With PBE+D3(BJ), we obtain for orthorhombic tridymite (SiO2) (space group C2221) (+0.75% uniaxial strain along [100]) a calculated band gap of 5.6 eV. Experimentally, unstrained SiO2 (phase not stated) has a band gap of 9.0 eV (300 K).
Calculations on Zn7Cu3 (space group C2) (with the lattice vectors of Au7Cu3) with revPBE yield a density of states within about 0.2 eV of the Fermi level of 0.317 states/eV per atom.
With DFT (PBEsol), we obtain for cobalt monoboride (CoB) (space group Pnma) (remark: doubtful) a density of states within about 0.2 eV of the Fermi level of 0.203 states/eV per atom.
Calculations on columbium (Nb) with GFN1-xTB (tight binding) yield a volume of 19 Å³ per atom. As measured, Nb (Im-3m) has a volume of 18.07 Å³/atom (diffraction).
With DFT-LDA, we obtain for AgInSn2 (space group P-6m2) (under uniaxial strain of -2% in the [11-20] direction) a uniaxial stress, positive in tension of -0.471 GPa.
With PET-MAD-S 1.6 (machine-learned potential), we obtain for In2AsSb (space group P-4m2) an elastic constant C44 of 29.76 GPa, a Poisson's ratio (Hill average) of 0.305, a Vickers hardness (empirical estimate) of 3.310 GPa, a longitudinal speed of sound in a polycrystal of 3.731 km/s, a transverse speed of sound in a polycrystal of 1.977 km/s and an elastic Debye temperature of 208.2 K.
Calculations on Si2GeSb4 (space group P2_1/m) with r2SCAN+rVV10 (remark: doubtful: it includes the strain energy of another functional's geometry) yield a formation energy of 0.4 eV per atom.
Calculations on LuNbSe6 (space group Pm) (at 4 GPa) with PBE+D3(BJ) yield a lattice constant a of 5.195 Å, a lattice constant b of 3.491 Å, a lattice constant c of 9.139 Å, a density of 7.515 g/cm³, a mean distance to the nearest neighbour of 2.588 Å and a shortest distance from Se to its first shell of neighbours of 2.441 Å.
With DFT (PBEsol), we obtain for ordered Ga0.8Al0.2N (space group R3m) ([1-100], [0001] shear strain component = +2.25%) a mean electron effective mass of 0.19 electron masses.
With DFT (PBE), we obtain for Al4PAs3 (space group Pmm2) a bulk modulus of 71 GPa.
With MACE-MPA-0 (machine-learned potential), we obtain for BaHfAl4 (space group F-43m) ((111) in-plane biaxial strain of +2%) an energy relative to the unstrained cell of 6.659 meV/atom and a mean in-plane stress, positive in tension of 2.457 GPa.
With PW91, we obtain for ordered Ba0.5Sr0.5HfO3 (space group Amm2) (remark: doubtful) a hole mass (harmonic mean over directions) of 1.207 m_e.
Calculations on ordered CuS0.5Se0.5 (space group P3m1) ([11-20] axis strained by -1.5%, remaining dimensions unchanged) with rev-vdW-DF2 yield a mean distance to the nearest neighbour of 2.281 Å, a shortest distance from Se to its first shell of neighbours of 2.273 Å and a longest distance from Se to its first shell of neighbours of 2.407 Å.
With HSE06@PBE, we obtain for ordered Ga0.75Al0.25N (space group Cm) a calculated band gap of 3.5 eV. When Ga0.75Al0.25N (alloy, P63mc) is measured, the band gap is 3.95 eV (film, 106 nm, 300 K, spectroscopic ellipsometry).
With r2SCAN+D3(BJ)-ATM, we obtain for K2TaNbO6 (space group P4/mmm) (+1.8% shear strain between [001] and [100]) (remark: doubtful) a mean electron effective mass of 0.43 electron masses.
With mBJ, we obtain for BiAlO3 (space group R3m) a mean electron effective mass of 0.36 electron masses.
Calculations on InGa2Al3N6 (space group P3m1) (-1.6% biaxial strain in the (10-10) plane) with DFT-LDA yield a calculated smallest direct gap of 1.318 eV.
Calculations on TaSi7C8 (space group R3m) with r2SCAN meta-GGA yield a calculated band gap of 0.0 eV.
Calculations on CoFe (space group Cmm2) ((010) in-plane biaxial strain of +3%) with DFT (PBEsol) yield a longest distance from Co to its first shell of neighbours of 2.488 Å and a strain normal to the (010) plane of -2.346 %.
Calculations on CoPtNi (space group Imm2) (under uniaxial strain of +1.5% in the [100] direction) with EAM (force field) yield a volume of 12 Å³ per atom.
With RPBE, we obtain for PbSiCSe (space group R3m) (at 2 gigapascals) a calculated band gap of 0.7 eV.
With rVV10, we obtain for bulk Janus 3R-MoSSe a calculated smallest direct gap of 1.669 eV.
Calculations on ordered W0.75Mo0.25O3 (space group P4) with RPBE (remark: doubtful) yield a hole mass (harmonic mean over directions) of 1.853 m_e.
Calculations on Li2PbIn (space group P4/mmm) with PET-OMAD-S (machine-learned potential) (remark: without LO-TO splitting) yield a highest zone-center phonon frequency of 295 cm⁻¹.